r2SCAN+D3(BJ) predicts that monoclinic C$_{16}$H$_{10}$ZnN$_4$S$_4$ (space group #5) ((010) in-plane biaxial strain of -1%) has a volume per atom of 11.9 A^3/atom.
vdW-DF2 gives orthorhombic BiAlSe (space group #36) (remark: doubtful: it includes the strain energy of another functional's geometry) a ΔH$_f$ of -0.52 eV atom⁻¹.
SevenNet-0 (machine-learned potential) predicts that Ca$_{2}$O$_{6}$ScTa (space group P4/mmm, #123) has a volume per atom of 13.2 A^3/atom.
HISS gives urea phase I (CH$_4$N$_2$O) (at p = 6 GPa) a computed E$_g$^dir of 7.763 eV and a directionally averaged hole effective mass (harmonic mean) of 3.967 m₀. In the lab, CH4N2O (P-421m) at ambient pressure shows an optical gap of 6.18 eV (optical data).
rVV10 gives monoclinic C$_7$H$_8$N$_4$O (space group #4) a directionally averaged hole effective mass (harmonic mean) of 2.743 m₀, an arithmetic mean of the Voigt and Reuss shear moduli of 4.91 GPa, an E$_{Hill}$ of 13.19 GPa and a ν$_H$ of 0.342.
mBEEF predicts that tetragonal Fe$_3$Ta$_2$Nb (space group #123) has a ΔH$_f$ of -0.14 eV atom⁻¹.
rev-vdW-DF2 gives trigonal Sr$_2$SeI$_2$ (space group #164) (fixed Sr$_2$TeI$_2$ cell) a strong-absorption onset (α = 10 μm⁻¹) of 3.555 eV, an optical reflectivity at a wavelength of 589 nm of 14.59 %, a real part of the complex refractive index at 589 nm of 2.236, an extinction coefficient κ (λ = 589 nm) of 0.000, a real part of the complex refractive index at 193 nm of 1.991 and an extinction coefficient κ (λ = 193 nm) of 1.608.
DFT (PBEsol) predicts that cubic Pt$_3$PdGe$_8$ (space group #221) has a volume per atom of 18.0 A^3/atom.
r2SCAN meta-GGA gives In2AlAs3 (space group Cmcm) a DOS within ~0.4 eV of E$_F$ of 0.436 states/eV per atom.
PET-OMat-S (machine-learned potential) predicts that orthorhombic AuTi$_2$Zr$_2$ (space group #65) has an arithmetic mean of the Voigt and Reuss shear moduli of 38.57 GPa, an E$_{Hill}$ of 102.8 GPa, a ν$_H$ of 0.333, a polycrystalline P-wave velocity of 4.376 km/s, a shear sound speed (polycrystalline) of 2.191 km/s and a Debye characteristic temperature from elastic data of 271.2 K.
MVS gives tetragonal AgPt$_8$ (space group #139) a DOS within ~0.2 eV of E$_F$ of 1.012 states/eV per atom.
HISS predicts that orthorhombic U$_3$O$_8$ (space group #65) ((010) in-plane biaxial strain of +1.5%) has a highest spin moment of any atom of 0.857 μ_B.
r2SCAN meta-GGA gives GaSc2N3 (space group Cmcm) (+3% biaxial strain in the (100) plane, other dimensions held) an avg. in-plane stress (+ = tension) of 10.43 GPa.
SCAN predicts that monoclinic HfGeO$_4$ (space group #14) (remark: doubtful: it includes the strain energy of another functional's geometry) has a ΔH$_f$ of -2.80 eV atom⁻¹.
DFT (PBEsol) predicts that tetragonal GaFeMo$_2$N (space group #123) (fixed Cr$_2$FeGaN cell) has a DOS within ~0.2 eV of E$_F$ of 0.493 states/eV per atom, a near-E$_F$ spin polarization of -32.17 %, an arithmetic mean of the Voigt and Reuss shear moduli of 201.7 GPa, an E$_{Hill}$ of 531.8 GPa, an elastic tensor component C$_{11}$ of 1139 GPa and an elastic tensor component C$_{12}$ of 249.4 GPa.
r2SCAN meta-GGA predicts that CaLiGa3 (space group I-4m2) has a volume per atom of 19.4 A^3/atom.
BEEF-vdW predicts that trigonal GaFe$_5$ (space group #164) has a ΔH$_f$ of -0.09 eV atom⁻¹.
r2SCAN meta-GGA predicts that orthorhombic HfO$_2$ (space group #31) (sheared by +2.25% between the [100] and [010] axes) (remark: doubtful) has a directionally averaged hole effective mass (harmonic mean) of 3.226 m₀.
BEEF-vdW predicts that Co7GeSi6 (space group P4/mmm) has a computed band gap of 0.00 eV.
r2SCAN meta-GGA predicts that rhombohedral MoSrF$_6$ (space group #166) has a net magnetic moment μ of 0.25 μ_B/atom.
DFT (PBEsol) gives hexagonal ZnSrSi (space group #187) a density ρ of 4.311 g/cm^3, an average nearest-neighbour interatomic distance of 2.725 Å, a lattice constant a of 4.193 Å, a lattice constant c of 4.581 Å and an avg. NN distance at the Sr site (12 neighbors) of 3.333 Å. Experiment gives ZnSrSi (Ni2In type, P63/mmc) a density of 4.13 g/cm³ (direct density measurement).
HSE06 hybrid DFT predicts that trigonal B$_6$NP$_4$As (space group #156) has a volume per atom of 11.0 A^3/atom.
rVV10 predicts that monoclinic Si$_6$H$_{14}$O$_5$ (space group #5) (at p = 3 GPa) has an effective mass of electrons of 1.03 m₀.
DFT (PBEsol) predicts that hexagonal Ni$_5$Mo (space group #189) (at p = 20 GPa) has a DOS within ~0.2 eV of E$_F$ of 1.052 states/eV per atom.